r2SCAN+SOC run on Ti2TaGe in P4/mmm, #123 finished: E_f = -0.40 eV atom⁻¹
HISS run on Sc2PBi(11-20) slab in R-3m, #166, film thickness 3.8 Å (remark: doubtful: this k-mesh is coarse for a metal) finished: E_vac − E_VBM = 5.09 eV
LDA run on Zr5CoPb3 in P63/mcm, #193, Co-site Al (Al_Co), 1/4 substitution (remark: doubtful: it includes the strain energy of another functional's geometry) finished: substitutional energy = -0.52 eV
r²SCAN run on NiPt in I41/amd, #141 finished: density of states within about 0.2 eV of the Fermi energy = 1.066 states/eV per atom, average vF = 3.144 10⁵ m/s, spin polarisation in the vicinity of the Fermi level = -67.32 %, highest spin magnetic moment among all atomic sites = 0.884 μ_B, orbital contribution to the magnetic moment of the most magnetic element = 0.005 μ_B; vs observed: Ni0.5Pt0.5 (alloy, Fm-3m): ordered moment = 0.28 μB (for Ni, magnetic diffuse neutron scattering)
LDA run on tellurium(311) slab in Pm-3m, #221, film thickness 9.5 Å finished: surface energy per unit area = 0.42 J m⁻²
MACE-MPA-0 (machine-learned potential) run on La3RhPt2In3 in P-62m, #189 (remark: without LO-TO splitting) finished: highest optical phonon frequency at Γ = 171 cm-1
r²SCAN run on stishovite (silica), (100) slab, film thickness 8.4 Å finished: electron affinity = 3.53 eV; vs observed: SiO2 (phase not stated): electron affinity = 0.9 eV
LDA run on Ca2Mg5Y in I4/mmm, neutral Ca vacancy, 32-atom cell finished: density of states within about 0.4 eV of the Fermi energy = 0.706 states/eV per atom
HSE run on Nb4InSiC2 in P-6m2, neutral Si-on-In antisite, 32-atom cell, from the pure elements (remark: doubtful: it includes the strain energy of another functional's geometry) finished: energy of formation = 0.45 eV
r²SCAN run on TiMnFe2Ir2Al2 in P-4m2, #115, neutral Ir-on-Fe antisite defect (Ir_Fe), simulation box of 32 atoms (remark: doubtful) finished: density of states within about 0.4 eV of the Fermi energy = 0.492 states/eV per atom, spin polarisation in the vicinity of the Fermi level = -16.82 %, total magnetic moment per cell = 26.53 μ_B, highest spin magnetic moment among all atomic sites = 3.606 μ_B
TM run on pentatitanium trisilicide in P63/mcm, #193, Si-site Cd (Cd_Si), 1/12 substitution (remark: doubtful: it includes the strain energy of another functional's geometry) finished: substitutional energy = 3.20 eV
GGA-PBEsol run on NiCu2Al4 in I4/mmm, #139 finished: density of states within about 0.4 eV of the Fermi energy = 0.251 states/eV per atom
r²SCAN run on GaAl6P3As4 in P-1, #2, neutral Al vacancy (V_Al) (next to 3 As and 3 P), relative to the pure elements, supercell of 28 atoms finished: energy of formation = 1.72 eV
AM05 run on Cd3Mg2ZnSe5Te in Cm, #8 (remark: doubtful: it includes the strain energy of another functional's geometry) finished: E_f = -0.72 eV atom⁻¹
HSE06+D3(BJ) run on HfSeTe in Pm finished: density of states within about 0.4 eV of the Fermi energy = 0.060 states/eV per atom
GGA-PBEsol run on Ni3Ga2Al in P-3m1, #164, Ga-site Zn (Zn_Ga), 1/12 substitution finished: substitutional energy = 0.22 eV
r²SCAN run on Ca5Ir3O12 in P-62m finished: elastic constant C33 = 376.6 GPa, elastic constant C44 = 62.83 GPa, ν (Hill average) = 0.275, speed of sound (longitudinal, polycrystalline) = 5.941 km/s, polycrystalline shear wave velocity = 3.312 km/s, Debye temperature ΘD from the average sound velocity = 477.7 K
mTASK run on KNaMnH6 in F-43m (remark: doubtful) finished: orientationally averaged effective hole mass (harmonic average) = 2.439 m_0
HISS run on Zn2SiGeP3Sb in P1, #1 finished: bulk modulus K = 83 GPa
B3LYP run on Cs2ScCoBr6 in P-3m1, #164, neutral Br vacancy (V_Br), simulation box of 30 atoms finished: calculated largest Eg near the Fermi energy = 1.866 eV, calculated E_LUMO − E_HOMO = 1.866 eV, total magnetic moment per cell = 5 μ_B, highest spin magnetic moment among all atomic sites = 1.918 μ_B
r²SCAN run on La2Ni3IrGe4 in P4mm, #99, neutral Ge-on-Ni antisite defect (Ge_Ni) (5-fold site), relative to the pure elements, supercell of 30 atoms finished: energy of formation = 0.46 eV
HSE run on ordered GaAs0.4Sb0.6(100) slab in I-4m2, #119, film thickness 8.4 Å finished: calculated lowest direct bandgap = 1.082 eV
r²SCAN run on Rb4Mg4BiAs3 in I4mm, #107 finished: calculated band-gap energy = 1.32 eV
mBJ run on beta-Si3N4 in P63/m, Ir substituting for Si, 1 in 18 finished: total magnetic moment per cell = 1 μ_B, highest spin magnetic moment among all atomic sites = 0.581 μ_B
mBEEF run on Ba2CrNbO6 in Fm-3m, Sc substituting for Cr, 1 in 4 (remark: not the ground state) finished: calculated largest Eg near the Fermi energy = 2.115 eV, calculated E_LUMO − E_HOMO = 2.115 eV
r²SCAN run on trigonal GST-147, Sb-site Cu (Cu_Sb) (site 2 of 2), 1/12 substitution finished: calculated largest Eg near the Fermi energy = 0.399 eV, calculated E_LUMO − E_HOMO = 0.000 eV; vs observed: GeSb4Te7 (amorphous): optical gap = 0.5 eV (film, optical transmission)
r²SCAN run on chalcopyrite cadmium silicon arsenide in I-42d, #122 finished: lattice constant a = 5.926 angstrom, c = 10.93 angstrom; vs observed: a = 5.885, c = 10.881 Å (experimental value quoted from earlier work)
MACE-MPA-0 (machine-learned potential) run on NbNiSi2 in P4/nmm, #129 finished: bulk modulus K = 175 GPa
r²SCAN run on BaSrAu2AsP in C2221, #20 finished: E_f = -0.96 eV atom⁻¹
HSE run on ScZr2P(010) slab in Cmcm, #63, film thickness 10.4 Å (remark: doubtful: it includes the strain energy of another functional's geometry) finished: surface energy per unit area = 1.57 J m⁻²
r²SCAN run on LiSrP(11-20) slab in P63/mmc, #194, film thickness 10.9 Å finished: E_vac − E_VBM = 3.49 eV
r2SCAN+D3(BJ)-ATM run on YPdAl(001) slab in Pnma, #62, film thickness 15.3 Å finished: vacuum work function = 3.23 eV